First-principles data

Q: What does vdW-DF-cx give for MnFe7N2 (No. 123)?
A: The density of electronic states g(E) within roughly 0.2 eV on either side of the Fermi level is 1.097 states/eV per atom, the degree of spin polarisation around E_F is -36.23 % and the largest local magnetic moment (spin contribution) is 3.585 μ_B.

As measured, Fe3Si (D0_3, Fm-3m) has a saturation moment per atom of 1.27 μB (6.5 K, bulk, prepared at 800 C).
Task: estimate the vdW-DF-C09 result for triiron silicide (No. 221).
Answer: magnetic moment 1.52 μB/atom

Q: What does DFT (PBEsol) give for Al3InN4 (No. 139)?
A: The bulk modulus B_0 is 234 GPa.

Task: estimate the revPBE+D3(BJ) result for a two-dimensional (2D) nanosheet of Bi3SbTe6 (uniaxially strained by -1.2% along a shortest lattice vector).
Answer: valence band maximum below the vacuum level 5.03 eV

When Ge2Sb2Te5 (layered tetradymite-like, P-3m1) is measured, the formation enthalpy is -96.16 kJ/mol (298 K, silver-saturated, extrapolated from 455-505 K, EMF of galvanic cells).
Q: What does PW91 give for GST (No. 1) (P1-ordered, unlike-pair fraction 50%) (remark: doubtful: it includes the strain energy of another functional's geometry)?
A: The ΔH_f is -0.08 eV per atom.

Measurements on ZnSe (F-43m) find an electronic permittivity of 5.9 (cubic).
Task: estimate the DFT (PBE) result for zinc-blende ZnSe (F-43m) (remark: doubtful).
Answer: mean electronic dielectric constant ε_∞ 7.385

Measurements on unstrained MoP (P-6m2) find a volume of 14.35 Å³/atom (diffraction).
Task: estimate the DFT-LDA result for MoP (P63/mmc) (+3% biaxial strain in the (0001) plane).
Answer: volume per atom 14.5 Å^3/atom

Q: What does SevenNet-l3i5 (machine-learned potential) give for MgZnSc4O8 (No. 216) ([001] axis strained uniaxially by +1.2%)?
A: The volume per atom is 12.3 Å^3/atom.

Task: estimate the vdW-DF-cx result for WMoSe4 (P-3m1).
Answer: volume per atom 20.5 Å^3/atom

Task: estimate the PBE+U result for GeSi2O6 (No. 21).
Answer: volume per atom 14.9 Å^3/atom

Task: estimate the PET-MAD-S 1.6+D3(BJ) (machine-learned potential) result for HgZnTe2 (P-4m2).
Answer: volume per atom 31.2 Å^3/atom

Task: estimate the HSE03 result for Sc2GaN3 (P63/mmc).
Answer: calculated lowest direct bandgap 2.406 eV